DFT results

- α-BiNbO4: PBEsol mean atomic volume 13.8 Å³/atom; vs experiment: volume 13.83 Å³/atom (diffraction)
- Er2SiO5 [C2/c]: r2SCAN mean atomic volume 12.2 Å³/atom; vs experiment: Er2SiO5 (P21/c): volume 12.28 Å³/atom (diffraction)
- Na26ScNb7O32 [P1]: r2SCAN mean atomic volume 12.1 Å³/atom
- Zn7Ni8Mn(CN)32 [P-42m]: r2SCAN mean atomic volume 17.9 Å³/atom
- Lu3YS6 [Fdd2]: r2SCAN mean atomic volume 24.5 Å³/atom
- LiScHf4Zr15O39 [P1]: r2SCAN mean atomic volume 11.8 Å³/atom
- Sr2La5Th5O18I3 [Cmcm]: r2SCAN mean atomic volume 20.9 Å³/atom
- MgTi4Ni5Pd10 [P4/m]: r2SCAN mean atomic volume 13.7 Å³/atom